| formula | space group | case | method | remark | result | experimental value |
|---|---|---|---|---|---|---|
| ScMoSnN | P-3m1 | - | r2SCAN-L | - | mean atomic volume 16 Å^3/atom | - |
| Al3P2Sb | #119 | under uniaxial strain of +2% in the [001] direction | SCAN0 | - | calculated Eg 2.3 eV | - |
| CsCd4P3 | #123 | - | DFT (PBEsol) | - | enthalpy of formation -0.2 eV atom⁻¹ | - |
| YCo3NiSn | #10 | - | HSE06 hybrid DFT | - | net spin moment 1.1 μ_B/atom | - |
| Ag2GeS2Te | #44 | - | SCAN | doubtful: it includes the strain energy of another functional's geometry | enthalpy of formation -0.2 eV atom⁻¹ | - |
| Pd3Ag | #25 | - | DFT-LDA | - | density of electronic states g(E) within roughly 0.2 eV on either side of the Fermi level 1.426 states/eV per atom; ⟨vF⟩ 2.458 10⁵ m/s | - |
| pyrite-type tin(IV) oxide | #205 | under uniaxial strain of -0.5% in the [111] direction | r2SCAN meta-GGA | - | strain energy per atom 0.270 meV per atom; σ (uniaxial, tension positive) -1.564 GPa | - |
| BeHg3S4 | #121 | +1% (001) biaxial strain, out-of-plane dimension fixed | HSE06 hybrid DFT | - | ⟨dNN⟩ 2.306 Å; minimum distance from Hg to its nearest neighbors 2.566 Å; largest Hg–ligand distance in the first coordination shell 2.596 Å | - |
| CuAl2AsSe2 | #119 | - | PET-OMat-S (machine-learned potential) | - | wavenumber of the lowest-lying optical phonon at the Brillouin zone centre (negative if imaginary) 65.54 cm⁻¹ | - |
| Nb4CN3 | #10 | - | r2SCAN meta-GGA | - | enthalpy of formation -1.2 eV atom⁻¹ | - |
| C16 Zr2Ni | - | ε = +2.25% along [110], all other strain components zero | HSE06 hybrid DFT | - | density of electronic states g(E) within roughly 0.2 eV on either side of the Fermi level 0.651 states/eV per atom; strain energy per atom 4.557 meV per atom; σ (uniaxial, tension positive) 3.404 GPa | - |
| BaMnZnF6 | #149 | - | PBEsol+U | without LO-TO splitting | highest phonon wavenumber at q = 0 (without LO–TO splitting) 435 cm⁻¹ | - |
| Al4NPAs2 | P-42m | - | HSE06 hybrid DFT | - | calculated Eg 0.6 eV | - |
| Sr3MgAg2 | #123 | - | r2SCAN meta-GGA | - | calculated density 4.353 g cm⁻³; ⟨dNN⟩ 3.417 Å; a-axis length 3.907 Å; c 12.57 Å; Sr-site bond distance averaged over the first neighbor shell 3.599 Å | - |
| GaCl | Cmcm | - | optB88-vdW | - | wavenumber of the lowest-lying optical phonon at the Brillouin zone centre (negative if imaginary) 38.35 cm⁻¹ | - |
| Ti3WC2As2 | #156 | - | PET-OMat-S (machine-learned potential) | - | arithmetic mean of the Voigt and Reuss shear moduli 110.9 GPa; E_VRH 276.4 GPa; stiffness matrix element C11 292.3 GPa; stiffness matrix element C12 108.2 GPa; stiffness matrix element C13 130.7 GPa; stiffness matrix element C33 315.2 GPa | - |
| GaAlAsBi | #156 | - | r2SCAN meta-GGA | - | enthalpy of formation -0.2 eV atom⁻¹ | - |
| titanium(III) phosphide | #225 | at the lattice parameters of AlP | DFT-LDA | - | density of electronic states g(E) within roughly 0.2 eV on either side of the Fermi level 0.709 states/eV per atom; ⟨vF⟩ 4.797 10⁵ m/s | - |
| CdHfF6 | #225 | P = 16 GPa | DFT (PBEsol) | - | calculated direct band gap 6.697 eV | - |
| RhPtZnGa | #47 | - | DFT (PBEsol) | - | longitudinal wave velocity of the polycrystalline aggregate 4.840 km s⁻¹; shear sound speed (polycrystalline) 2.394 km s⁻¹; elastic Debye temperature θD 334.2 K | - |
| YMn2Ge2 | #139 | - | PET-OMat-S (machine-learned potential) | without LO-TO splitting | highest phonon wavenumber at q = 0 (without LO–TO splitting) 284 cm⁻¹ | - |
| copper monoxide | #216 | under uniaxial strain of +2.4% in the [110] direction | MS-B86bl | - | mean atomic volume 11 Å^3/atom | unstrained CuO (C2/c): volume = 10.13 Å³/atom (diffraction) |
| Cu2GaAlTe4 | #82 | - | DFT (PBEsol) | - | calculated Eg 0.7 eV | Cu2GaAlTe4 (alloy, I-42d): band gap = 1.65 eV (film, optical absorption) |
| Mg2V4CN | #164 | - | HSE12s | - | density of electronic states g(E) within roughly 0.2 eV on either side of the Fermi level 0.421 states/eV per atom | - |